Computed values

- Pt4Bi7Sb (R3): r2SCAN meta-GGA volume 25.5 A^3/atom
- ordered ZrSi1.5Ge0.5 (Pm, No. 6): MACE-MPA-0 (machine-learned potential) volume 17.0 A^3/atom
- Sn3HfO8 (Pmmm, No. 47): MACE-MPA-0 (machine-learned potential) volume 12.6 A^3/atom
- GaAl3P3As (R3m): DFT-LDA volume 20.6 A^3/atom
- Bi2Sb2Se3S3 (Cm): SevenNet-l3i5+D3(BJ) (machine-learned potential) volume 25.9 A^3/atom
- GeAs3 (Im-3m): DFT (PBE) volume 20.2 A^3/atom
- sulphur (Pm-3m, No. 221): PET-OMat-S (machine-learned potential) volume 17.2 A^3/atom; vs expt.: S (Fddd): volume 25.76 Å³/atom (298 K, diffraction)
- hexagonal close-packed aluminum: DFT (PBE) volume 16.6 A^3/atom; vs expt.: Al (Fm-3m): volume 16.60 Å³/atom (diffraction)
- ScLa2FeO6 (R-3, No. 148): r²SCAN+rVV10 (remark: not the ground state) volume 12.6 A^3/atom
- zirconium(IV) chloride (P2/c, No. 13): DFT-LDA volume 24.6 A^3/atom; vs expt.: volume 27.82 Å³/atom (diffraction)
- ordered Cd0.5Mg0.5Cl2 (C2/m, No. 12): PBE+D3(BJ) volume 23.7 A^3/atom
- AuIn4 (Ccce, No. 68): DFT (PBE) volume 25.7 A^3/atom
- TiVNb2O8 (Immm, No. 71): DFT (PBE) volume 11.3 A^3/atom
- Ti2HfCN2 (P-3m1, No. 164): r2SCAN meta-GGA volume 10.5 A^3/atom
- Y2ScInAl8N12 (Cm, No. 8): PET-OMAD-S (machine-learned potential) volume 12.0 A^3/atom
- ordered Zr0.5Ti0.5Si2 (Amm2, No. 38): DFT (PBE) volume 15.6 A^3/atom
- Au3Ag4In5 (Cm, No. 8): r2SCAN meta-GGA volume 20.4 A^3/atom
- Hf4CN3 (Pm-3m, No. 221): MS2 volume 11.6 A^3/atom
- GaAlO3 (R-3, No. 148): SevenNet-0 (machine-learned potential) volume 9.4 A^3/atom
- CdI2-type hafnium disulphide: MACE-MPA-0+D3(BJ) (machine-learned potential) volume 21.6 A^3/atom
- TiVGe2Si2 (F222, No. 22): r2SCAN meta-GGA volume 14.1 A^3/atom
- Mo4Ag (Fmmm, No. 69): DFT (PBE) volume 16.2 A^3/atom
- Na7LiB4O10 (P1): MACE-MPA-0 (machine-learned potential) volume 11.7 A^3/atom
- NiSe (P4/nmm): PBE+D3(BJ) volume 16.6 A^3/atom; vs expt.: NiSe (P63/mmc): volume 15.55 Å³/atom (diffraction)